Calculated properties

When PtNiSi2 (Pmn21) is calculated with r²SCAN (remark: doubtful: it includes the strain energy of another functional's geometry), the formation energy is -0.55 eV per atom.
When HfVO4 (Cmmm, orthorhombic) (1/1 superlattice) is calculated with r²SCAN, the volume is 11.1 Å³ per atom.
We ran PET-OMAD-S (machine-learned potential) on CuAu-ordered Ga2PAs (P-4m2) and found that its volume is 21.4 Å³ per atom.
We ran PBE on PdNiSiGe (P2_1, monoclinic) (2/2 superlattice) and found that its mean distance from Ge to its 8 nearest neighbours is 2.623 Å and its mean distance from Si to its 8 nearest neighbours is 2.528 Å.
When a sheet of Bi2SeTe2 (two layers, parallel, Te over Te) is calculated with HSEsol, the calculated smallest direct gap is 0.876 eV.
We ran PBEsol on MnCuCdIn (P4mm, tetragonal) and found that its net magnetic moment is 0.82 μB per atom.
We ran PBEsol on 2H delafossite copper aluminum oxide and found that its volume is 9.9 Å³ per atom. Measurements on CuAlO2 (P63/mmc) find a volume of 9.99 Å³/atom (diffraction).
We ran PBEsol on LiNbNCl (P-6m2, hexagonal) and found that its formation energy is -0.96 eV per atom.
We ran PBEsol+D3(BJ) on a sheet of gallium selenide (GaSe) and found that its electron affinity is 3.86 eV.
When ScInN2 (P3m1) (3 + 3 superlattice) is calculated with PBEsol, the volume is 14.4 Å³ per atom.
We ran PBE+D3(BJ) on a sheet of platinum dioxide (PtO2) (bilayer, one layer rotated by 180°, O directly above O) and found that its binding energy of the two layers is 0.264 J/m².
When a sheet of zirconium disulfide (ZrS2) (bilayer, one layer rotated by 180°, S over deeper-lying S) is calculated with PBE+rVV10L, the electron affinity is 5.35 eV.